Computed values

We ran vdW-DF on rhombohedral AgBS₂ [R3m] and found that its volume is 18.0 Å^3/atom.
When rock-salt RbBr [Fm-3m] is calculated with DFT-r2SCAN, the volume is 41.5 Å^3/atom. In the lab, it shows a volume of 40.65 Å³/atom (diffraction).
When sulvanite Cu3NbS4 [P-43m] is calculated with DFT-PBEsol, the volume is 20.0 Å^3/atom. Experimentally, it has a volume of 20.80 Å³/atom (294 K, diffraction).
We ran DFT-PBE on trigonal CaV₂As₂ [P-3m1] and found that its volume is 19.7 Å^3/atom.
When rhombohedral Y₂InGaO₆ [R3] is calculated with PET-MAD-S 1.6 (machine-learned potential), the volume is 12.8 Å^3/atom.
When trigonal HgCd₂STe₂ [P3m1] is calculated with Stillinger-Weber (force field), the volume is 30.6 Å^3/atom.
When monoclinic Cs₃KAg₂As₂ [Pm] is calculated with DFT-PBE, the volume is 36.9 Å^3/atom.
We ran WC on tetragonal Sr₂FeTaO₆ [P4/mmm] and found that its volume is 12.4 Å^3/atom. When Sr2FeTaO6 (P21/c) is measured, the volume is 12.57 Å³/atom (diffraction).
When monoclinic Ta₅WN₃ [Cm] is calculated with DFT-PBE, the volume is 13.3 Å^3/atom.
We ran DFT-PBE on zinc-blende ZnSe [F-43m] and found that its volume is 23.5 Å^3/atom. In the lab, ZnSe (F-43m) shows a volume of 22.76 Å³/atom (diffraction).
We ran SCAN on trigonal Si₃C₂Ge [P3m1] (P = 1.5 GPa) and found that its volume is 12.9 Å^3/atom.
We ran DFT-PBE on TiSiO4 [F-43m] and found that its volume is 21.1 Å^3/atom.
We ran GFN1-xTB (tight binding) on monoclinic Ge₃Si₇ [Cm] and found that its volume is 22.6 Å^3/atom.
When Ga4AlP5 [I-4m2] is calculated with DFT (LDA), the volume is 19.8 Å^3/atom.
When Pb2SnTiS6 [Fm-3m] is calculated with rVV10, the volume is 23.8 Å^3/atom.
When Mo4S5Se3 [Pm] (+1.6% biaxial strain in the (001) plane) is calculated with PET-MAD-S 1.6+D3(BJ) (machine-learned potential), the volume is 19.4 Å^3/atom.
We ran PBE+D4 on rhombohedral GaBP₂ [R3m] (-1% (0001) biaxial strain) and found that its volume is 15.3 Å^3/atom.
We ran PET-MAD-S 1.6 (machine-learned potential) on monoclinic Si₅GeN₈ [Pm] (uniaxial strain ∥ [100]: +1.5%) and found that its volume is 10.8 Å^3/atom.
When Cu2GaAlO4 [P-3m1] is calculated with DFT-PBEsol, the volume is 10.4 Å^3/atom.
When orthorhombic HfSn₃Se₈ [Cmmm] (P = 0.5 GPa) is calculated with DFT-PBEsol, the volume is 25.0 Å^3/atom.
When SnSi2 [Imma] is calculated with SevenNet-l3i5 (machine-learned potential), the volume is 25.0 Å^3/atom.
When trigonal In₂GaAlO₄ [P-3m1] is calculated with SevenNet-l3i5 (machine-learned potential), the volume is 12.8 Å^3/atom.
When Ba2TiSnO6 [P4/mmm] (-2% biaxial strain in the (001) plane) is calculated with DFT-PBE, the volume is 13.5 Å^3/atom.
We ran SevenNet-l3i5+D3(BJ) (machine-learned potential) on tetragonal TiSiS₄ [P-4m2] and found that its volume is 21.9 Å^3/atom.
When ScGaO3 [P63/mmc] (-2% uniaxial strain along [0001]) is calculated with MACE-MPA-0 (machine-learned potential), the volume is 11.3 Å^3/atom.
We ran DFT-PBE on trigonal CdZn₂S₃ [P3m1] (uniaxial strain ∥ [11-20]: -1.5%) and found that its volume is 21.9 Å^3/atom.
We ran DFT-r2SCAN on tetragonal WIrO₆ [P4/mmm] (uniaxial strain ∥ [001]: -2.4%) and found that its volume is 13.3 Å^3/atom.
When monoclinic NbPtSe₂Te₂ [P2/m] is calculated with PBE+D3(BJ), the volume is 23.3 Å^3/atom.
When C40 tungsten silicide is calculated with PET-OMAD-S (machine-learned potential), the volume is 13.3 Å^3/atom. Measurements on WSi2 (I4/mmm) find a volume of 13.48 Å³/atom (diffraction).
When tetragonal BaPbZr₂O₆ [P4/mmm] (uniaxial strain ∥ [110]: -4.5%) is calculated with PET-OMAD-S (machine-learned potential), the volume is 14.1 Å^3/atom.
We ran DFT-PBEsol on Fe2Pt3Ni3 [Pmm2] and found that its volume is 12.6 Å^3/atom.
When SiSn [Pmma] is calculated with GFN1-xTB (tight binding), the volume is 26.9 Å^3/atom.